Ag2HgSnS3Se (Cm), -1% uniaxial strain along [010] / HSE / volume 25.6 Å³ per atom
Zr4Ag3AuZn4 (Imm2, #44) / SevenNet-0 (machine-learned potential) / transverse speed of sound in a polycrystal 1.677 km/s / elastic Debye temperature 213.6 K
Nb2W2O11 (R-3m, #166) / LAK (remark: doubtful: it includes the strain energy of another functional's geometry) / energy of formation -2.65 eV per atom
VPd3Cu2 (P4/mmm, #123) / PET-MAD-S 1.6 (machine-learned potential) (remark: without LO-TO splitting) / top optical phonon 265 cm⁻¹
AlBP2 (P-4m2, #115), -0.5% [110] uniaxial strain / PBEsol+D3(BJ) / energy relative to the unstrained cell 0.155 meV/atom / uniaxial stress, positive in tension -0.610 GPa
Ir2P2TeS (P21, #4) / GGA-PBEsol / mean electronic relative permittivity 16.70 / long-wavelength refractive index (mean over directions) 4.087
Pd4InGaAl4 (C2/m, #12), 3 GPa / GGA-PBEsol (remark: without LO-TO splitting) / top optical phonon 346 cm⁻¹
Al2PSb (Pmc21), at 4 GPa / GGA-PBEsol / lowest optical phonon at the zone centre (negative if imaginary) 42.80 cm⁻¹ / mean lattice thermal conductivity at 300 K 19.56 W/(m K) / mean lattice thermal conductivity at 300 K with a single isotope of each element 19.79 W/(m K)
CaAg2Se2 (P-3m1) / GGA-PBEsol (remark: without LO-TO splitting) / top optical phonon 189 cm⁻¹
SnPbSi2O8 (Cmmm) / PET-OMat-S (machine-learned potential) / bulk modulus 201 GPa
Cd2Pb2SeS3 (C2, #5) / PET-MAD-S 1.6 (machine-learned potential) (remark: without LO-TO splitting) / top optical phonon 242 cm⁻¹
TiAl2 (P6/mmm) / r²SCAN / lowest optical phonon at the zone centre (negative if imaginary) 107.7 cm⁻¹
Ca3Sc4O9 (R3, #146), using the Sr3Sc4O9 cell parameters / HSE / calculated smallest direct gap 5.542 eV
Li5Cl4F (R-3m, #166) / vdW-DF2 / energy of formation -2.29 eV per atom
InB2N3 (P3m1, #156) / PBEsol+D3(BJ)+SOC / calculated band gap 0.00 eV
NaCN (Pnma) / HSE / calculated band gap 7.57 eV
NbWIr6 (P-6m2) / GGA-PBEsol / volume 14.4 Å³ per atom
ZrIrRhIn (I-4m2, #119) / PBEsol+DMFT / calculated band gap 0.00 eV
Zn3Hg3Se5Te (P3m1, #156) / r²SCAN / volume 26.9 Å³ per atom
RbClF2 (R-3m, #166) / GGA-PBEsol / elastic constant C11 21.76 GPa / elastic constant C12 12.31 GPa / elastic constant C13 12.26 GPa / elastic constant C33 19.77 GPa / elastic constant C44 -1.14 GPa
Ga2AlN2P (Imm2, #44), under biaxial strain of +1% in the (100) plane / MACE-MPA-0 (machine-learned potential) / energy relative to the unstrained cell 1.889 meV/atom / mean in-plane stress, positive in tension 2.143 GPa
Ag2InGaO4 (Pnnm, #58) / PET-MAD-S 1.6+D3(BJ) (machine-learned potential) / shear modulus (Hill average) 35.92 GPa / Young's modulus (Hill average) 99.06 GPa / Poisson's ratio (Hill average) 0.379 / longitudinal speed of sound in a polycrystal 5.011 km/s / transverse speed of sound in a polycrystal 2.212 km/s / elastic Debye temperature 315.1 K
YAgTe2 (P-421m, #113) / GGA-PBEsol / highest zone-centre vibration of the computed cell 176.9 cm⁻¹
Ba2HfZrO6 (P4/mmm, #123), under biaxial strain of -1.6% in the (001) plane / HSE / calculated smallest direct gap 4.906 eV
InFeBr6 (P-1, #2) / r2SCAN+rVV10 / net moment 0.00 μB per atom
Mg2Ta2Ti (I4/mmm, #139) / r²SCAN / energy of formation 0.17 eV per atom
Hf2TiS3Se3 (R3, #146) / r2SCAN+rVV10 / calculated band gap 0.49 eV
HfTa2Mo (P4/mmm, #123), using the TiTa2Mo cell parameters / r²SCAN / calculated band gap 0.00 eV
PdNi2InSb (P3m1), at 10 GPa / HSE12 / volume 15.2 Å³ per atom
Sr2NH (P-3m1, #164) / mTASK / calculated band gap 3.96 eV
B2 RhAl (Pm-3m) / RPA@r2SCAN / energy of formation -1.10 eV per atom [observed: formation enthalpy -212.7 kJ/mol (powder, direct synthesis calorimetry)]
cubic SrHfO3, 10 GPa / r²SCAN (remark: doubtful: two programs disagree under PBEsol) / lowest optical phonon at the zone centre (negative if imaginary) 49.81 cm⁻¹